Calculated properties

crystal; symmetry; case; functional; result; lab value
Cu4CdHgSn2Te8; Amm2; at 4 gigapascals; r2SCAN; "lattice constant a 8.651 Å; lattice constant b 8.643 Å; lattice constant c 12.09 Å; density 6.708 g/cm³; mean distance to the nearest neighbour 2.582 Å; shortest distance from Cu to its first shell of neighbours 2.519 Å"; -
SrNbNO2; P4/mmm; -; r2SCAN; "lattice constant a 4.032 Å; lattice constant c 4.068 Å; density 5.687 g/cm³; mean distance to the nearest neighbour 2.187 Å"; -
double perovskite Sr2CuWO6; -; -; r2SCAN; "lattice constant a 5.388 Å; lattice constant c 8.604 Å; density 6.895 g/cm³; mean distance to the nearest neighbour 2.071 Å; shortest distance from Sr to its first shell of neighbours 2.638 Å; longest distance from Sr to its first shell of neighbours 2.704 Å"; a = 5.429, c = 8.415 Å (diffraction)
PdAg2Se; Cmcm; -1.5% biaxial strain in the (001) plane; r2SCAN; "lattice constant a 8.035 Å; lattice constant b 6.139 Å; lattice constant c 5.979 Å; density 9.034 g/cm³; mean distance to the nearest neighbour 2.534 Å; shortest distance from Pd to its first shell of neighbours 2.432 Å"; -
GaNbO4 (gallium niobium oxide); Pnc2; -; r2SCAN; "lattice constant a 4.921 Å; lattice constant b 4.661 Å; lattice constant c 5.584 Å; density 5.876 g/cm³; mean distance to the nearest neighbour 1.916 Å"; -
Ag2HgPbS2Te2; C2; -1% uniaxial deformation along [010]; r2SCAN; "lattice constant a 13.87 Å; lattice constant b 6.091 Å; lattice constant c 6.241 Å; density 6.600 g/cm³; mean distance to the nearest neighbour 2.605 Å; shortest distance from Pb to its first shell of neighbours 2.586 Å"; -
ScHfN (scandium hafnium nitride); P-6m2; at 10 gigapascals; r2SCAN; "lattice constant a 3.104 Å; lattice constant c 10.41 Å; density 9.084 g/cm³; mean distance to the nearest neighbour 2.334 Å"; -
Pb4Bi4Se5Te5; Pm; +0.8% biaxial strain in the (001) plane; r2SCAN+rVV10; "lattice constant a 7.596 Å; lattice constant b 4.392 Å; lattice constant c 17.26 Å; density 7.780 g/cm³; mean distance to the nearest neighbour 3.027 Å; shortest distance from Bi to its first shell of neighbours 2.861 Å"; -
MoWGe2Si2; C2/m; at 2.5 gigapascals; r2SCAN; "lattice constant a 8.590 Å; lattice constant b 3.255 Å; lattice constant c 6.510 Å; density 9.477 g/cm³; mean distance to the nearest neighbour 2.620 Å; mean distance from the Mo site to its 10 nearest neighbours 2.662 Å"; -
Zr6ZnSb2 (zirconium zinc antimonide); P-62m; at 3 gigapascals; r2SCAN; "lattice constant a 7.648 Å; lattice constant c 3.808 Å; density 7.372 g/cm³; mean distance to the nearest neighbour 2.843 Å; shortest distance from Zr to its first shell of neighbours 2.668 Å; longest distance from Zr to its first shell of neighbours 3.300 Å"; -
Cu4In4Se7S; Imm2; -3.6% uniaxial deformation along [010]; r2SCAN; "lattice constant a 8.192 Å; lattice constant b 7.908 Å; lattice constant c 11.76 Å; density 5.658 g/cm³; mean distance to the nearest neighbour 2.421 Å; shortest distance from In to its first shell of neighbours 2.531 Å"; -
intermetallic Mo2Co5Rh; Amm2; -; PBEsol; "lattice constant a 4.083 Å; lattice constant b 5.150 Å; lattice constant c 8.828 Å; density 10.55 g/cm³; mean distance to the nearest neighbour 2.486 Å"; -